Computed values

MgZr₂O₅ [Cmcm] | r2SCAN, at 300 K with vibrations | r2SCAN volume at room temperature including vibrational effects: 13.61 Å3/atom
wurtz-stannite Ag₂CdGeS₄ | r2SCAN, at 300 K with vibrations | r2SCAN volume at room temperature including vibrational effects: 23.18 Å3/atom
wurtz-stannite Cu₂CdSiSe₄ | r2SCAN+rVV10, at 300 K with vibrations | r2SCAN volume at room temperature including vibrational effects: 22.31 Å3/atom
Sc₅Se₆ [C2/m] | r2SCAN, at 300 K with vibrations | r2SCAN volume at room temperature including vibrational effects: 22.08 Å3/atom
SrLaMgRuO₆ [Pc] | r2SCAN, at 300 K with vibrations | r2SCAN volume at room temperature including vibrational effects: 12.39 Å3/atom
Ta₅W₄ [I4/mmm] | r2SCAN, at 300 K with vibrations | r2SCAN volume at room temperature including vibrational effects: 17.07 Å3/atom
AuCu3-type YIn₃ | r2SCAN+rVV10, at 300 K with vibrations | r2SCAN volume at room temperature including vibrational effects: 24.52 Å3/atom; vs expt.: volume 24.33 Å³/atom (diffraction)
FeB-type hafnium monosilicide | r2SCAN, at 300 K with vibrations | r2SCAN volume at room temperature including vibrational effects: 17.07 Å3/atom; vs expt.: volume 16.97 Å³/atom (diffraction)
GaSn2Bi [I-42d] | r2SCAN+rVV10, at 300 K with vibrations | r2SCAN volume at room temperature including vibrational effects: 33.48 Å3/atom
SnAs₂ [Pa-3] | r2SCAN+rVV10, at 300 K with vibrations | r2SCAN volume at room temperature including vibrational effects: 24.12 Å3/atom
pyrochlore lanthanum hafnium oxide | r2SCAN, at 300 K with vibrations | r2SCAN volume at room temperature including vibrational effects: 14.37 Å3/atom
ScV₆Ge₆ [P6/mmm] | r2SCAN, at 300 K with vibrations | r2SCAN volume at room temperature including vibrational effects: 15.15 Å3/atom
TiVN [P4/nmm] | r2SCAN, at 300 K with vibrations | r2SCAN volume at room temperature including vibrational effects: 11.08 Å3/atom
YB₄ (yttrium tetraboride) [P4/mbm] | r2SCAN, at 300 K with vibrations | r2SCAN volume at room temperature including vibrational effects: 10.26 Å3/atom; vs expt.: volume 10.16 Å³/atom (diffraction)
Zr₂ReIn [P4/mmm] | r2SCAN, at 300 K with vibrations | r2SCAN volume at room temperature including vibrational effects: 20.17 Å3/atom
ZrMnGe [P-62m] | r2SCAN, at 300 K with vibrations | r2SCAN volume at room temperature including vibrational effects: 17.33 Å3/atom
In₁₆BiAs₁₅ [I-43m] | r2SCAN+rVV10, at 300 K with vibrations | r2SCAN volume at room temperature including vibrational effects: 28.82 Å3/atom